1. trigonal ordered In0.5Al0.5N (space group P3m1, No. 156), under 3 GPa pressure: PET-OMat-S (machine-learned potential) (remark: without LO-TO splitting) highest zone-center phonon 713 cm⁻¹
2. rhombohedral ordered CdSe0.5Te0.5 (space group R3m, No. 160), under 3 GPa pressure: DFT (PBEsol) (remark: doubtful) lattice constant c 21.40 Å
3. rhombohedral Fe3Y (space group R-3m, No. 166), -2% isotropic strain within the (0001) plane: DFT (PBEsol) strain normal to the (0001) plane 1.522 %
4. rocksalt NTi (space group Fm-3m, No. 225): DFT-LDA volume 9.1 Å³ per atom; vs experiment: volume 9.51 Å³/atom (diffraction)
5. tetragonal H8InN4Rb (space group P4/n, No. 85), -1.5% isotropic strain within the (001) plane: DFT (PBEsol) calculated band gap 2.43 eV
6. trigonal Se (space group P3121, No. 152), [0001] axis strained uniaxially by +0.5%: r2SCAN+D3(BJ) (remark: doubtful: it relaxed to a cell whose proportions differ from the given one's by over 8%) volume 27.1 Å³ per atom; vs experiment: unstrained Se (P3221): volume 27.10 Å³/atom (diffraction)
7. Fe2PtPd3Ni6 (space group Pmm2): EAM (force field) volume 12.4 Å³ per atom
8. trigonal Ge2Si (space group P3m1, No. 156), +4.5% equibiaxial strain in (0001), other strain components zero: r2SCAN meta-GGA calculated band gap 0.00 eV
9. RbMn2F5 (space group Imma): PBE+U volume 17.7 Å³ per atom
10. WO3 (space group Pm-3m), +1.2% uniaxial strain along [111]: r2SCAN meta-GGA volume 13.8 Å³ per atom; vs experiment: unstrained WO3 (P21/c): volume 13.22 Å³/atom (diffraction)
11. tetragonal ordered Sn0.5Si0.5S2 (space group P-4m2, No. 115): PBE+D3(BJ) static dielectric constant 10.3
12. Cs2Ga2Br3Cl3 (space group Fmm2): DFT (PBEsol) formation energy -1.39 eV per atom
13. trigonal ReS5Se3Ti3 (space group P3m1, No. 156), in the unit cell of Mo3ReS5Se3: PBE+D3(BJ) mean distance to the nearest neighbour 2.432 Å, mean distance from the Ti site to its 6 nearest neighbours 2.457 Å
14. monoclinic LaS4V (space group P2/m, No. 10): DFT-LDA magnetic moment 0.30 μB per atom
15. HfW3C2 (space group P63/mmc), -1% biaxial strain in the (0001) plane: DFT (PBEsol) lattice constant a 3.008 Å, lattice constant c 19.97 Å, density 16.01 g/cm³, mean distance to the nearest neighbour 2.264 Å, shortest distance from Hf to its first shell of neighbours 3.008 Å, longest distance from Hf to its first shell of neighbours 3.045 Å
16. HfZr3O8 (space group Amm2), -3% biaxial strain in the (001) plane: DFT (PBE) calculated smallest direct gap 4.439 eV